Simulation summary

Formula, Space group, Case, experimental value, Functional, Remark, Result
Mg2Cd2SeTe3, Cm, -0.8% uniaxial strain along [001], -, DFT (r2SCAN), -, largest Se–ligand distance in the first coordination shell 2.698 angstrom; average transverse strain 0.265 %
GeSi2O6, C2, -1.5% biaxial strain in the (001) plane, -, vdW-DF2, doubtful, direction-averaged hole mass mh (harmonic mean) 3.760 mₑ
zircon LuVO4, -, -, "optical gap 3.76 eV (at an unstated temperature, by optical absorption, on a single crystal)", HSEsol, -, computed minimum direct band gap 4.343 eV
GeBiSbTe4, -, "atomically thin sheet, +0.5% biaxial strain in its plane", -, DFT (PBE), -, strain energy 0.314 meV atom⁻¹; mean in-plane 2D stress (positive = tensile) 0.510 N/m
GaSbSe3, -, "atomically thin sheet, +2% biaxial strain in its plane", -, DFT-LDA, -, computed bandgap 0.00 eV
Mn2FePtNi4, Pmm2, -, -, MACE-MPA-0 (machine-learned potential), -, mean atomic volume 12.3 A^3/atom
2H-SiC, P6_3mc, -, -, GFN1-xTB (tight binding), -, lowest zone-center optical phonon frequency (negative if imaginary) 232.6 cm⁻¹
InAlN2, P-6m2, at 16 GPa, "Al0.5In0.5N (alloy, wurtzite, P63mc): optical gap 2.56 eV (film, sputtered on sapphire, degenerate n-type 10^20-10^21 cm-3, Burstein-Moss shifted)", GW (G0W0@PBE), -, computed minimum direct band gap 2.831 eV
SrO, P6_3/mmc, started as P63/mmc, SrO (Fm-3m): formation enthalpy -592 kJ/mol (298 K), PBE+D4, -, formation energy from the elements -2.72 eV atom⁻¹
TiO2, P3_121, +1% uniaxial strain along [0001], "unstrained TiO2 (anatase, I41/amd): electron mass 1 m_e (approximate)", WC, -, me* 1.15 mₑ
Ba2HfZrO6, P4/mmm, at 3 GPa, -, PBE0@PBE, -, computed minimum direct band gap 6.108 eV
Ni3Cu, I4/mmm, -, -, DFT (PBE), -, total magnetic moment per atom 0.39 μB per atom
wurtzite InN, -, -, "band gap 0.7 eV (wurtzite, 298 K, approximate)", DFT (r2SCAN), doubtful: so small a gap may close between the k-points, computed bandgap 0.07 eV
fluorite CaF2, -, +2% biaxial strain in the (001) plane, unstrained CaF2 (Fm-3m): band gap 12.5 eV, DFT (PBE), -, computed bandgap 6.84 eV
CdHgSSe, Pmm2, -, -, RPBE, -, mean atomic volume 29.6 A^3/atom
Ga5P2As3, R3m, -, -, GFN1-xTB (tight binding), -, mean atomic volume 23.3 A^3/atom
La2ScInO6, P2_1/c, -, -, DFT (PBEsol), -, computed minimum direct band gap 4.240 eV
Tl2Ga2SSe3, P3m1, at 1 GPa, -, hybrid DFT (HSE06), "doubtful: the step to a band edge, which was taken from another method's bands, may not hold here", computed minimum direct band gap 0.503 eV
WSeTe, -, "atomically thin sheet, +2% biaxial strain in its plane", -, DFT (PBE), doubtful, VBM depth below vacuum 5.34 eV
MgZnO2, P3m1, +1% biaxial strain in the (10-10) plane, -, PET-OMAD-S+D3(BJ) (machine-learned potential), -, mean atomic volume 11.7 A^3/atom
RbLiTa2O6, Amm2, -1% biaxial strain in the (001) plane, -, DFT (PBE), -, largest Li–ligand distance in the first coordination shell 1.937 angstrom; strain component in the direction normal to (001) 0.832 %
AgLaO2, R-3m, -, -, DFT-LDA, -, mean atomic volume 14.5 A^3/atom
TiSiO4, P2, -, -, MACE-MPA-0 (machine-learned potential), -, lowest zone-center optical phonon frequency (negative if imaginary) 40.61 cm⁻¹
o-SiP2, Pbam, +4.5% shear strain between [010] and [001], -, PET-OMat-S+D3(BJ) (machine-learned potential), -, strain energy 2.111 meV atom⁻¹; shear stress σs 0.685 GPa